With GGA-PBEsol, we obtain for NbFeSb [F-43m] a lowest optical phonon at the zone centre (negative if imaginary) of 212.5 cm⁻¹.
Calculations on sulvanite-type copper vanadium telluride with PBEsol+U yield a lowest optical phonon at the zone centre (negative if imaginary) of 54.52 cm⁻¹.
With LAK, we obtain for wurtzite boron monophosphide a lowest optical phonon at the zone centre (negative if imaginary) of 232.5 cm⁻¹.
With GGA-PBEsol, we obtain for WNb₂ [No. 69] a lowest optical phonon at the zone centre (negative if imaginary) of 123.7 cm⁻¹.
Calculations on Pd2Fe3 [I4/mmm] with SevenNet-0 (machine-learned potential) yield a lowest optical phonon at the zone centre (negative if imaginary) of 126.0 cm⁻¹.
Calculations on TiHfO4 [F-43m] with LDA yield a lowest optical phonon at the zone centre (negative if imaginary) of 43.29 cm⁻¹, a mean electronic relative permittivity of 2.736, a long-wavelength refractive index (mean over directions) of 1.654 and a birefringence (extraordinary less ordinary index) of 0.000. As measured, TiHfO4 (orthorhombic, Pbcn) has a refractive index of 2.08 (film, at 550 nm, as deposited, XPS Hf:Ti 0.48:0.52).
With GGA-PBE, we obtain for InGaAlSb₃ [No. 156] a lowest optical phonon at the zone centre (negative if imaginary) of 35.39 cm⁻¹.
Calculations on VWCrN₃ [No. 156] with MACE-MPA-0 (machine-learned potential) yield a lowest optical phonon at the zone centre (negative if imaginary) of 113.2 cm⁻¹.
With SevenNet-0 (machine-learned potential), we obtain for ZrTi₂ [No. 191] (+0.5% biaxial strain in the (0001) plane) a lowest optical phonon at the zone centre (negative if imaginary) of -57.12 cm⁻¹.
With GGA-PBEsol, we obtain for tetragonal barium metatitanate [No. 99] (+1% uniaxial strain along [001]) a lowest optical phonon at the zone centre (negative if imaginary) of -89.59 cm⁻¹.
Calculations on ScTaO₄ (scandium orthotantalate) [No. 30] (-1.6% uniaxial strain along [001]) with GGA-PBEsol yield a lowest optical phonon at the zone centre (negative if imaginary) of 131.3 cm⁻¹.
With GGA-PBE, we obtain for ordered Sc₀.₅In₀.₅N [No. 123] (+2.4% uniaxial strain along [110]) (remark: doubtful) a lowest optical phonon at the zone centre (negative if imaginary) of 87.52 cm⁻¹.
With bond-order (force field), we obtain for Cd2SeTe [P3m1] (-3% biaxial strain in the (0001) plane) a lowest optical phonon at the zone centre (negative if imaginary) of 53.82 cm⁻¹.
With PW91, we obtain for CuAu-type In₀.₅Ga₀.₅P a lowest optical phonon at the zone centre (negative if imaginary) of 80.64 cm⁻¹.
With PET-MAD-S 1.6+D3(BJ) (machine-learned potential), we obtain for KGaSTe [No. 160] a lowest optical phonon at the zone centre (negative if imaginary) of 71.34 cm⁻¹.
With GFN1-xTB (tight binding), we obtain for HfSi₃C₄ [No. 156] a lowest optical phonon at the zone centre (negative if imaginary) of 64.15 cm⁻¹.
Calculations on Mg3ZnSi2O8 [Pmc21] with SevenNet-l3i5 (machine-learned potential) yield a lowest optical phonon at the zone centre (negative if imaginary) of 55.98 cm⁻¹.
With GFN1-xTB (tight binding), we obtain for Ti₄C₃N [No. 221] a lowest optical phonon at the zone centre (negative if imaginary) of 225.2 cm⁻¹.
Calculations on PdAg₃Au₂Sn₂ [No. 6] with PET-OMat-S (machine-learned potential) yield a lowest optical phonon at the zone centre (negative if imaginary) of 37.11 cm⁻¹.
Calculations on CsO₃Cl [No. 160] with GGA-PBE yield a lowest optical phonon at the zone centre (negative if imaginary) of 56.02 cm⁻¹, a mean electronic relative permittivity of 2.376, a long-wavelength refractive index (mean over directions) of 1.541 and a birefringence (extraordinary less ordinary index) of -0.112. Experiment gives it a refractive index of 1.508 (powder, at 589 nm, along c, grain immersion in white light).
Calculations on 2H-tungsten(IV) selenide with LDA yield a lowest optical phonon at the zone centre (negative if imaginary) of 25.22 cm⁻¹.
With PET-OMAD-S (machine-learned potential), we obtain for NbSi₇C₈ [No. 156] a lowest optical phonon at the zone centre (negative if imaginary) of 46.17 cm⁻¹.
With GGA-PBE, we obtain for Sc2InAlO6 [R3] a lowest optical phonon at the zone centre (negative if imaginary) of 157.9 cm⁻¹.
With SevenNet-0 (machine-learned potential), we obtain for Sr₂HfNbO₆ [No. 123] a lowest optical phonon at the zone centre (negative if imaginary) of 43.48 cm⁻¹.
Calculations on ordered GaAs₀.₈₇₅P₀.₁₂₅ [No. 156] (-2.4% biaxial strain in the (0001) plane) with GGA-PBEsol yield a lowest optical phonon at the zone centre (negative if imaginary) of 30.07 cm⁻¹.
Calculations on GaAlNP [No. 156] with LDA yield a lowest optical phonon at the zone centre (negative if imaginary) of 117.0 cm⁻¹.
With GGA-PBE, we obtain for ε-FeSi [P213] (+0.8% uniaxial strain along [001]) a lowest optical phonon at the zone centre (negative if imaginary) of 205.4 cm⁻¹.
Calculations on FeNiSi₄ [No. 123] with GGA-PBEsol yield a lowest optical phonon at the zone centre (negative if imaginary) of 179.2 cm⁻¹.
Calculations on InTe (indium(II) telluride) [No. 225] (-3.6% biaxial strain in the (001) plane) with GGA-PBEsol yield a lowest optical phonon at the zone centre (negative if imaginary) of 22.83 cm⁻¹.
With PBE+D4, we obtain for ordered In₀.₅Ga₀.₅Se [No. 160] a lowest optical phonon at the zone centre (negative if imaginary) of 40.23 cm⁻¹.
Calculations on Pd₆AlBBi [No. 174] with PET-OMat-S (machine-learned potential) yield a lowest optical phonon at the zone centre (negative if imaginary) of 56.28 cm⁻¹.
Calculations on SnSi4C5 [I-4] with GGA-PBEsol yield a lowest optical phonon at the zone centre (negative if imaginary) of 224.6 cm⁻¹, a mean electronic relative permittivity of 7.801, a long-wavelength refractive index (mean over directions) of 2.793 and a birefringence (extraordinary less ordinary index) of 0.014.